DFT results

| crystal | symmetry | case | experiment | functional | remark | mean atomic volume [A^3/atom] |
|---|---|---|---|---|---|---|
| AgCo2Sn | Pmm2 | - | - | PBEsol | - | 14.3 |
| K3NaCrCl6 | R-3m | - | - | MACE-MPA-0 (machine-learned potential) | - | 30.5 |
| Hf5S2Se8 | P3m1 | - | - | PBE+D3(BJ) | - | 23.7 |
| FePtPd2Ni4 | Pmm2 | - | - | PET-OMat-S (machine-learned potential) | - | 12.8 |
| Li2CuTi | P4/mmm | under 16 GPa pressure | - | PBEsol | - | 12.1 |
| In2AlGaP3As | Pmm2 | under 1 GPa pressure | - | r2SCAN | - | 23.2 |
| Ru2Ir | P-3m1 | - | - | PET-OMat-S (machine-learned potential) | - | 14.0 |
| AgAlOSe | Pmm2 | under 0.5 GPa pressure | - | revPBE+D3(BJ) | - | 22.8 |
| Ca2BiNbO6 | P4/mmm | - | - | SevenNet-l3i5 (machine-learned potential) | - | 15.2 |
| TiWN | Cm | - | - | r2SCAN | - | 12.1 |
| Zr3Si3N8 | R3 | - | - | SevenNet-0 (machine-learned potential) | - | 12.3 |
| SrBi2Mn2O8 | R-3 | - | - | PBE+U | - | 17.8 |
| NiAl5 | C2/m | biaxially strained by +1.5% in the (001) plane | - | EAM (force field) | - | 14.9 |
| Sn2GeSiO8 | Pmmm | -1.6% axial strain in the [100] direction | - | rigid-ion Morse (force field) | - | 10.4 |
| Ga3Al3NAs5 | Pmm2 | biaxially strained by +0.8% in the (001) plane | - | MACE-MPA-0 (machine-learned potential) | - | 21.5 |
| MgCuO2 | P-6m2 | - | - | LDA | - | 10.6 |
| cubic AlV2O4 | - | starting from the Imma phase | volume 9.82 Å³/atom (diffraction) | LDA | not the ground state; doubtful | 9.2 |
| SnGeSi4 | Imm2 | biaxially strained by -2.25% in the (001) plane | - | PBEsol | - | 22.0 |
| Sc2PbSnO6 | R-3 | - | - | PBEsol | - | 14.0 |
| cubic perovskite CsCaF3 | Pm-3m | - | - | PET-OMat-S (machine-learned potential) | - | 19.2 |
| rhodium metal | P6_3/mmc | - | Rh (Fm-3m): volume 13.75 Å³/atom (diffraction) | PBEsol | - | 13.7 |
| SrPbZr2O6 | Pmm2 | - | - | r2SCAN | - | 14.5 |
| SrPbTi2O6 | I-42m | biaxially strained by +0.5% in the (001) plane | - | PET-OMAD-S (machine-learned potential) | - | 12.0 |
| rock salt titanium carbide | - | - | volume 10.13 Å³/atom (diffraction) | PBE | - | 10.2 |